PET-OMat-S (machine-learned potential) predicts that FeRh2Sn in I4/mmm has a V/N of 15.3 Å^3/atom.
r²SCAN gives In4Sn4BiSb3 in P-43m a calculated density of 6.392 g/cm3, a mean nearest-neighbour distance of 3.147 Å, a length of lattice vector a of 7.318 Å, a mean nearest-neighbour (NN) distance of bismuth for a coordination number of 4 of 3.235 Å and a mean nearest-neighbour (NN) distance of antimony for a coordination number of 4 of 3.147 Å.
As measured, Bi2TeSe2 (R-3m) has a formation enthalpy of -128 kJ/mol. rVV10 gives Bi2TeSe2 in C2/m an E_f of -0.34 eV per atom.
r²SCAN gives TiGe2C3 in P63mc (remark: doubtful: two programs disagree under PBEsol) a phonon thermal conductivity along the c-axis at 300 K of 52.53 W/m·K.
PET-MAD-S 1.6 (machine-learned potential) gives Mo3VTi4C4 in R3m a wavenumber of the lowest-lying optical phonon at the Brillouin zone centre (negative if imaginary) of 171.5 cm⁻¹.
PBEsol predicts that Si2GeAl in Cm (on the lattice of Si2GeSn) has a density of states N(E) averaged over approximately E_F ± 0.2 eV of 0.377 states/eV per atom, an average Fermi velocity of 7.896 10⁵ m/s, an isotropically averaged Drude plasma energy of 6.706 eV and a ρ × λ (directional average) of 10.89 10⁻¹⁶ Ω m².
PET-OMat-S (machine-learned potential) predicts that Ni2RuMo in I4/mmm has an E_f of -0.01 eV per atom.
In the lab, Sb2S2Se (alloy, Pnma) shows a band gap of 1.42 eV (film, optical transmission). HSE06+D3(BJ) gives Sb2S2Se in R-3m a computed band-gap energy of 0.69 eV.